Task: estimate the r2SCAN meta-GGA result for BaAgTiRuO<sub>6</sub> (space group Pmm2).
Answer: largest atomic moment 1.30 μB, magnetisation 0.00 T and lead of parallel spins over the best other order -200 meV per magnetic atom

Task: estimate the r2SCAN meta-GGA result for EuMo<sub>2</sub>Si<sub>2</sub>C (space group P4/mmm).
Answer: largest atomic moment 6.57 μB, magnetisation 0.79 T, size of the spin polarisation at Fermi level 9 % and lead of parallel spins over the best other order 2 meV per magnetic atom

Task: estimate the r²SCAN+U result for Ba4Mn3MoO12 (space group R3m) (remark: the magnetic order is undecided).
Answer: largest atomic moment 3.94 μB, magnetisation 0.21 T and lead of parallel spins over the best other order -11 meV per magnetic atom

Q: What does r2SCAN meta-GGA give for Th<sub>2</sub>MnAl<sub>4</sub> (space group Cmcm)?
A: The largest atomic moment is 3.78 μB, the magnetisation is 0.00 T, the size of the spin polarisation at Fermi level is 0.0 % and the lead of parallel spins over the best other order is -112 meV per magnetic atom.

Task: estimate the r²SCAN+U result for VO (space group C2/m).
Answer: largest atomic moment 2.15 μB, magnetisation 0.00 T and lead of parallel spins over the best other order -450 meV per magnetic atom

Task: estimate the r2SCAN meta-GGA result for CoV<sub>2</sub>O<sub>6</sub> (space group C2).
Answer: largest atomic moment 2.38 μB, magnetisation 0.00 T and lead of parallel spins over the best other order -1 meV per magnetic atom
Measurements on CoV2O6 (C2/m) find an ordered moment of 4.77 μB (for Co, including a large orbital part, at 4 K, by neutron diffraction, on a powder). Measurements on CoV2O6 (P-1) find a saturation moment per atom of 0.3222 μB (powder, in a saturating field, 2 K, magnetisation isotherm).

Task: estimate the HSE06+D3 result for α-MnTe (space group P63/mmc).
Answer: largest atomic moment 4.45 μB, magnetisation 0.00 T and lead of parallel spins over the best other order -139 meV per magnetic atom
Measurements on it find an ordered moment of 4.8 μB (hexagonal NiAs type, for Mn, neutron diffraction).

Task: estimate the r2SCAN meta-GGA result for hexagonal FeSe (space group P63/mmc).
Answer: largest atomic moment 3.29 μB, magnetisation 0.00 T, size of the spin polarisation at Fermi level 0.0 % and lead of parallel spins over the best other order -179.3 meV per magnetic atom